Calculated properties

Calculations on Ag4La5 in C2/m with vdW-DF-cx yield a theoretical band gap of 0.0 eV.
Calculations on the (101) surface plane of Au3TiMg2 in P4/mmm (6.0-Å-thick slab) with DFT-HSE06 yield a theoretical band gap of 0.0 eV.
With DFT-HSE06, we obtain for CoCu2Sr2O2S2 in I4/mmm (remark: doubtful) a theoretical band gap of 0.6 eV.
With r2SCAN-L, we obtain for SnC7 in P-43m a theoretical band gap of 1.5 eV.
Experiment gives bulk CuGeO3 (orthorhombic chain germanate, Pmma) a band gap of 3.5 eV (optical absorption). Calculations on a two-dimensional (2D) nanosheet of orthorhombic copper germanate in Pmma (layer count 1) with rMS-RPBEl (remark: not the ground state) yield a theoretical band gap of 0.9 eV.
With DFT-HSE06, we obtain for Cu3Pd5Sn3 in Cm a theoretical band gap of 0.0 eV.
Calculations on PtSn2Se6 in P-31m with DFT-HSE06 yield a theoretical band gap of 1.5 eV.
As measured, bulk NiCl2 (phase not stated) has a band gap of 4.7 eV (charge-transfer gap). With evGW0@r2SCAN, we obtain for a sheet of NiCl2 in P63mc (1 layer) a theoretical band gap of 7.2 eV.